DFT results

DFT-r2SCAN predicts that the 193Ir Mössbauer effect in Sr3PdIrO6 (space group C2/c, monoclinic) has a quadrupolar splitting for Ir of -4.28 mm/s, an Ir-site Vzz of -25.3 ×10²¹ V/m² and a η of the EFG at Ir of 0.78.
HSE06 + SOC gives holes in the valence band of 2H-LiNbS2 a peak thermoelectric power factor per relaxation time at 600 K of 18 ×10¹⁰ W/(m K² s).
DFT-r2SCAN gives the 193Ir Mössbauer effect in CaIrZnGa (space group Cmc21, orthorhombic) a quadrupolar splitting for Ir of -0.76 mm/s, an Ir-site Vzz of -4.94 ×10²¹ V/m² and a η of the EFG at Ir of 0.06.
r²SCAN + SOC predicts that NiPd6Pt2 (space group C2/m) has an E_MAE of 2.7 meV per magnetic atom.
DFT-HSE06 gives an Ir-for-Al substitution (Ir_Al) in amorphous Al50N50 (remark: this method missed its lab check in oxides; a learned potential made the glass; only 3 of 6 sites gave a value) a standard deviation over sites of the vertical charge transition level above the VBM, charge +1 to +2 of 0.25 eV.
DFT-r2SCAN predicts that the 197Au Mössbauer effect in Sc2ZrAu2 (space group P4/mbm, tetragonal) has a quadrupolar splitting for Au of 3.71 mm/s, an Au-site Vzz of 34.8 ×10²¹ V/m² and a η of the EFG at Au of 0.18.
r²SCAN+rVV10 gives CeAu2Cl6 (space group C2/c, monoclinic) an Au-site Vzz of -29.5 ×10²¹ V/m², a η of the EFG at Au of 0.33, a modulus of the gold nuclear quadrupole coupling e²Qq/h of 391 MHz and an Au NQR frequency ν_NQR (highest line) of 199 MHz.
DFT-r2SCAN gives CuSe2 on a 3C-SiC(110) substrate an interfacial energy of 1.50 J m-2.
DFT-r2SCAN predicts that SrIrZnGa2 (space group P4/mmm, tetragonal) has a modulus of the iridium nuclear quadrupole coupling e²Qq/h of 16.3 MHz and an Ir NQR frequency ν_NQR (highest line) of 8.17 MHz.
r²SCAN+rVV10 gives the 193Ir Mössbauer effect in Ba2NiIr (space group R3m, rhombohedral) a quadrupolar splitting for Ir of 1.68 mm/s, an Ir-site Vzz of 10.9 ×10²¹ V/m² and a η of the EFG at Ir of 0.00.
r²SCAN+rVV10 predicts that the 197Au Mössbauer effect in Cs3AuHF (space group P21/m, monoclinic) has a quadrupolar splitting for Au of 0.13 mm/s, an Au-site Vzz of 1.23 ×10²¹ V/m² and a η of the EFG at Au of 0.23.
DFT-r2SCAN gives CoNiPt (space group Imm2, orthorhombic) a η of the EFG at Ni of 0.29.
r²SCAN + SOC predicts that NaCaVF6 (space group P42nm, tetragonal) has a MAE per unit volume of 0.11 MJ/m³ and an E_MAE of 0.085 meV per magnetic atom.
DFT-HSE06 gives double perovskite Eu2HoTaO6 (remark: 4f levels left out) a theoretical energy gap including spin-orbit interaction of 1.82 eV.
r²SCAN+rVV10 gives Ba2AgP3 (space group Fmmm, orthorhombic) a ρλ along the worst axis of 90.6 ×10⁻¹⁶ Ω m².
DFT-r2SCAN predicts that the 193Ir Mössbauer effect in Ta8Ir (space group I4/mmm, tetragonal) has a quadrupolar splitting for Ir of 4.42 mm/s, an Ir-site Vzz of 28.7 ×10²¹ V/m² and a η of the EFG at Ir of 0.00.
r²SCAN + SOC predicts that Bi2Sb2Te3Se3 (space group R3m, rhombohedral) (remark: The undoped crystal's own electrons and holes change the coefficient by 10 μV/K or more up to 10¹⁹ per cm³ at 300 K, up to 10²⁰ at 600 K and up to 10²⁰ at 900 K, and the second set's often at heavier doping and lower temperature too. Those values hang on the gap, and on giving electrons and holes the same relaxation time. r2SCAN usually makes a gap too narrow. HSE06 gives these bands a gap of 0.06 eV) has a σa/τ (undoped, 300 K) of 0.25 ×10¹⁸ per Ω m s, a σa/τ (undoped, 600 K) of 1.9 ×10¹⁸ per Ω m s, a σa/τ (undoped, 900 K) of 4.3 ×10¹⁸ per Ω m s, an intrinsic σ/τ along c at 300 K of 0.10 ×10¹⁸ per Ω m s, an intrinsic σ/τ along c at 600 K of 0.67 ×10¹⁸ per Ω m s and an intrinsic σ/τ along c at 900 K of 1.3 ×10¹⁸ per Ω m s.
HSE06 + SOC predicts that n-type carriers in Sc2GeO5 (space group C2/c, monoclinic) has a Seebeck coefficient (1e+21 cm⁻³ doping, 600 K) of -55 μV K⁻¹.
DFT-r2SCAN gives EuOsIrSi2 (space group I-4m2, tetragonal) a modulus of the osmium nuclear quadrupole coupling e²Qq/h of 224 MHz, an Os NQR frequency ν_NQR (highest line) of 112 MHz, an Ir-site Vzz of 15.2 ×10²¹ V/m², a η of the EFG at Ir of 0.00, a modulus of the iridium nuclear quadrupole coupling e²Qq/h of 301 MHz and an Ir NQR frequency ν_NQR (highest line) of 150 MHz.
DFT-r2SCAN predicts that NaAc4AuO8 (space group Cmmm, orthorhombic) has an Au-site Vzz of 24.6 ×10²¹ V/m² and a η of the EFG at Au of 0.01.
DFT-r2SCAN predicts that the 193Ir Mössbauer effect in TaCrIr2 (space group I4/mmm, tetragonal) has a quadrupolar splitting for Ir of 0.53 mm/s, an Ir-site Vzz of 3.44 ×10²¹ V/m² and a η of the EFG at Ir of 0.21.
DFT-HSE06 gives an O-for-P substitution (O_P) in B6P (space group R-3m, rhombohedral) an ε(+1/0) − Ev of 0.36 eV, an Ec − ε(+1/0) of 2.85 eV, an ε(0/-1) − Ev of 2.17 eV and an Ec − ε(0/-1) of 1.05 eV.
DFT-r2SCAN predicts that the 193Ir Mössbauer effect in Ca2IrSi2 (space group P4/mbm, tetragonal) has a quadrupolar splitting for Ir of 5.95 mm/s, an Ir-site Vzz of 38.6 ×10²¹ V/m² and a η of the EFG at Ir of 0.00.
DFT-r2SCAN gives Mn6CoIr (space group Amm2) an Ir-site Vzz of 9.54 ×10²¹ V/m² and a η of the EFG at Ir of 0.01.
r²SCAN+U gives BaHgNiF6 (space group P-31c) a modulus of the mercury nuclear quadrupole coupling e²Qq/h of 108 MHz, a Hg NQR frequency ν_NQR (highest line) of 53.8 MHz, a Ni-site Vzz of -0.016 ×10²¹ V/m², a modulus of the nickel nuclear quadrupole coupling e²Qq/h of 0.063 MHz and a Ni NQR frequency ν_NQR (highest line) of 0.031 MHz.
HSE06 with a spin-orbit shift gives a bilayer with PbI2 on top of GeBi2Te4 a theoretical energy gap of the bottom layer of 0.532 eV and a theoretical energy gap of the top layer of 2.450 eV.
HSE06 + SOC predicts that IrS2 (space group Pnma) has a thermopower S (undoped, T = 600 K) of 76 μV K⁻¹.
DFT-r2SCAN gives the 193Ir Mössbauer effect in Li2MnIrO6 (space group C2, monoclinic) a quadrupolar splitting for Ir of 1.12 mm/s, an Ir-site Vzz of 7.10 ×10²¹ V/m² and a η of the EFG at Ir of 0.39.
r²SCAN+rVV10 shifted to the HSE06 gap gives Pa2I8Cl (space group C2/m) a lowest photon energy with direct absorption coefficient α_dir ≥ 10 μm⁻¹ of 1.08 eV.
DFT-r2SCAN predicts that Zr3IrPtAuZn3 (space group P-6, hexagonal) has a modulus of the iridium nuclear quadrupole coupling e²Qq/h of 779 MHz, an Ir NQR frequency ν_NQR (highest line) of 390 MHz, a Pt-site Vzz of 35.1 ×10²¹ V/m², a η of the EFG at Pt of 0.00, an Au-site Vzz of 20.9 ×10²¹ V/m² and a η of the EFG at Au of 0.00.
DFT-r2SCAN gives Ba2YbTaO6 (space group R-3) a volume per atom of 15 Å³/atom. Experiment gives Ba2YbTaO6 (Fm-3m) a volume of 14.77 Å³/atom (diffraction).
r²SCAN+rVV10 with HSE06 band edges gives a film of tetragonal Zr3GeO8(001) on trigonal CaCd2P2(0001) a valence band offset ΔEv (positive if lower in the substrate) of -4.56 eV and a conduction band offset ΔEc (positive if lower in the substrate) of -0.46 eV.